DFT results

Compound; Space group; Functional; Average volume per atom [A^3/atom]; measured
HoTl; #221; r²SCAN; 26.5; volume 25.74 Å³/atom (diffraction)
LiMgPS4; #82; PBEsol; 22.3; -
SrIn3Pb; #119; PBEsol; 30.3; -
potassium iodate; #7; r2SCAN+rVV10; 17.1; KIO3 (P1): volume 17.76 Å³/atom (diffraction)
SrGeTeS; #11; r²SCAN; 28.1; -
TiBeB; #74; PBE; 9.9; -
Hg6Sb4O5Br8; #15; r²SCAN; 30.6; -
tungsten(VI) dichloride dioxide; #9; r2SCAN+D4; 20.9; -